Calculated properties

TlB2F7 in C2 by r2SCAN0 => calculated minimum direct band gap 8.76 eV, calculated band-gap energy (incl. SOC) 8.19 eV, crystallographic density Dx 4.06 g cm⁻³, E_hull (compound itself excluded from the hull) 5 meV/atom
LiCo3CrS5 in R-3m by r²SCAN => calculated minimum direct band gap 0.65 eV
CsCdBr3 in Imma by HSE => calculated minimum direct band gap 1.96 eV [experiment: CsCdBr3 (P63/mmc): optical gap = 4.1 eV (experimental value quoted from earlier work)]
PbScO(BO3) in Pnma, non-spin-polarized by r²SCAN => calculated minimum direct band gap 3.76 eV
K2PtS in P-3m1 by r²SCAN => calculated minimum direct band gap 1.03 eV
aragonite-type LaBO3 by GGA-PBE => calculated minimum direct band gap 4.53 eV
Nb2I6Cl in P-1 by HSE => calculated minimum direct band gap 0.60 eV
RbInSe2 in I4/mcm by HSEsol => calculated minimum direct band gap 2.66 eV, crystallographic density Dx 5.02 g cm⁻³, E_hull (compound itself excluded from the hull) 17 meV/atom